Simulation summary

crystal; symmetry; case; method; computed bandgap energy [eV]; lab value
CoMnP; P-62m; +1.5% uniaxial strain along [1-100]; LDA; 0.00; -
trigonal Mn2AsBr; #156; at p = 4 GPa; r²SCAN+rVV10; 0.00; -
monoclinic In4PAsSb2; #8; -; PBEsol; 0.00; -
MnHg; P4/mmm; on the lattice of PdHg; PBEsol; 0.00; unstrained MnHg (Pm-3m): band gap 0 eV (metallic, no gap)
trigonal SnGe2SeTe2; #156; +1.5% biaxial strain in (0001), no Poisson relaxation; HSE06@PBE; 0.59; -
tetragonal Cs2NiO2; #139; -; PBEsol; 1.03; -
orthorhombic TeO2; #19; -; PBE+D3(BJ); 2.93; TeO2 (P43212): band gap 3.69 eV (powder, 295 K, diffuse reflectance)
orthorhombic Cu3CTe; #47; -; PBE; 0.00; -
hexagonal Mg2Pd3O8; #186; shear strain of +3.38% between the [1-100] and [0001] directions; PBE; 0.79; -
monoclinic ordered Sn0.25Ge0.75Te; #8; under biaxial strain of -0.5% in the (001) plane; PBE0; 1.36; -
kotoite-type Mg3B2O6; -; under biaxial strain of -4.5% in the (010) plane; PBE0@PBE; 8.24; -
rhombohedral Ta2CSi; #166; -; SCAN; 0.00; -
trigonal ordered MoS1.5Se0.5; #156; uniaxial [11-20] strain of +0.5%; HSE06@PBE; 1.16; MoS1.5Se0.5 (alloy, P63/mmc): optical gap 1.79 eV (1 layer, photoluminescence)
KAgCl2; Cm; -; HSE06@PBE; 3.54; -
orthorhombic InAl2P3; #44; -; HSE06@PBE; 2.23; -
trigonal AuCu9Ga2; #156; under biaxial strain of -1.6% in the (0001) plane; PBE+D3(BJ); 0.00; -
rhombohedral Co3PtGeSi3; #146; +2.4% biaxial strain in (0001), no Poisson relaxation; RPBE; 0.00; -
monoclinic KAu3S2; #12; -; PBEsol+D3(BJ); 1.17; -
monoclinic ordered Ge0.625Si0.375; #8; -; B3LYP; 1.21; -
orthorhombic Na2PtO2; #71; under biaxial strain of +2.4% in the (001) plane; LDA; 1.08; -
Pt; -; +1.6% biaxial strain in (001), no Poisson relaxation; revTPSS; 0.00; unstrained Pt (Fm-3m): band gap 0 eV (a metal, no gap)
wurtzite GaAs; #186; -; SCAN; 0.68; GaAs (phase not stated): band gap 1.42 eV (298 K, direct, intrinsic)
orthorhombic ordered GeS0.5Se0.5; #26; -; GW (G0W0 from PBEsol); 1.44; GeS0.5Se0.5 (alloy, Pnma): band gap 1.38 eV (polarised absorption and photoreflectance)
CsCl-type RbI; -; under biaxial strain of -2% in the (001) plane; HSE06@PBE; 4.52; unstrained RbI (rocksalt, Fm-3m): band gap 6.1 eV